formula & space group & method & result & measured \\
\hline
monoclinic CsLiCd$_{2}$Br$_{6}$ & C2/c & r2SCAN+rVV10 & atomic volume 33.1 A^3/atom & - \\
Cs2HfCl4F2 & C2/m & r2SCAN+rVV10 & ΔH$_{f}$ -2.85 eV/atom & - \\
orthorhombic Ag$_{5}$VS$_{4}$Br$_{2}$ & Amm2 & r2SCAN shifted to the HSE06 gap & refractive index n along [100] at λ = 589 nm 3.90; refractive index n$_{b}$ at 589 nm 3.08; c-axis refractive index at 589 nm 3.32 & - \\
orthorhombic La$_{3}$Sn$_{5}$ & Cmcm & DFT (r2SCAN) & per-atom electron population of the occupied Sn(5p) states 2.6; tin 5p band centre (filled states only, Fermi level at zero) -2.68 eV & - \\
triclinic C$_{8}$H$_{11}$Cl$_{2}$O$_{2}$PPd & P-1 & r2SCAN+rVV10 shifted to the HSE06 gap & RI at 589 nm (vibration direction 20° from a) 1.74; 589 nm refractive index along an indicatrix axis inclined at 38° to b 1.83; 589 nm refractive index for polarization 48° off the c-axis 1.95 & - \\
AlNbO4 & C2/m & DFT (r2SCAN) & electron m* (∥ b) 1.1 m0; effective mass m$_{n}$* for electrons 10° away from the a axis 2.4 m0; electron m* at 10° relative to the a–b plane normal 9.9 m0 & - \\
monoclinic Mn$_{6}$O$_{7}$F$_{5}$ & C2 & r2SCAN+U & energy above the convex hull 45 meV atom⁻¹; mass density 4.61 g/cm^3 & - \\
hexagonal niobium phosphide (NbP) & P-6m2 & DFT (r2SCAN) & G 119 GPa; elastic modulus 296 GPa; lateral contraction ratio ν 0.24; mass density 6.42 g/cm^3; B 187 GPa; A^U 0.81 & NbP (I41md): bulk modulus 207 GPa (synchrotron XRD in a diamond anvil cell); NbP (tetragonal, I41md): density 6.54 g/cm³ (theoretical density) \\